Computed values

Within r2SCAN, Na2PtS2 (Immm) (uniaxially strained by -1.6% along [010]) is found to have a volume of 20 Å³ per atom.

Within r2SCAN, Sc4ZrN5 (I4/m) (on the lattice of Y4ZrN5) is found to have a bulk modulus of 83 GPa.

Within PBEsol+D3(BJ), Se (R-3m) is found to have a volume of 23 Å³ per atom. Experiment gives Se (P21/c) a volume of 28.47 Å³/atom (173 K, diffraction).

Within r2SCAN+SOC, Mo5W2 (I4/mmm) is found to have a volume of 16 Å³ per atom.

ClCsGeO6 (P312) (uniaxially strained by -1.6% along [11-20]) was studied in PBEsol, where its volume equals 15 Å³ per atom.

CNi3 (P6_322) (+2.25% biaxial strain parallel to (10-10)) was studied in HSE06, where its density of states within about 0.2 eV of the Fermi level equals 0.385 states/eV per atom, its energy relative to the unstrained cell equals 8.777 meV/atom and its mean in-plane stress, positive in tension equals 6.697 GPa.

Ni2PtSc4Sn (R-3m) was studied in vdW-DF-cx, where its volume equals 18 Å³ per atom.

Within r2SCAN, N5OTa6 (I4/mmm) is found to have a formation energy of -1.1 eV per atom.

Within vdW-DF-C09, cubic BaO3Zr (-3% biaxial strain parallel to (110), zero out-of-plane strain) is found to have an electron effective mass of 0.44 electron masses.

Within MACE-MPA-0 (machine-learned potential), Ag2Bi2O4Se2Zr (I4/mmm) (remark: doubtful: it includes the strain energy of another functional's geometry) is found to have a formation energy of -1.4 eV per atom.

Within r2SCAN, AgC2N3 (Cmcm) is found to have an electron effective mass of 0.44 electron masses.

Ag2Cu3Rh (P3m1) was studied in MACE-MPA-0 (machine-learned potential), where its volume equals 15 Å³ per atom.

Within PBEsol, CdHgPb2Se4 (I-42m) (remark: doubtful: the cell is unstable against strain in DFT) is found to have an elastic constant C11 of 44.04 GPa, an elastic constant C12 of 38.27 GPa, an elastic constant C13 of 39.75 GPa, an elastic constant C33 of 53.37 GPa and an elastic constant C44 of -22.90 GPa.

Within PBEsol, Be3MgSe4 (P-43m) (+1.5% biaxial strain parallel to (001)) is found to have a volume of 19 Å³ per atom.

Mo2Ni2W (I4mm) was studied in r2SCAN, where its density of states within about 0.2 eV of the Fermi level equals 0.324 states/eV per atom.

C14 TaCo2 (P63/mmc) (+0.5% biaxial strain in the (0001) plane) was studied in EAM (force field), where its energy relative to the unstrained cell equals 0.636 meV/atom and its mean in-plane stress, positive in tension equals 1.490 GPa.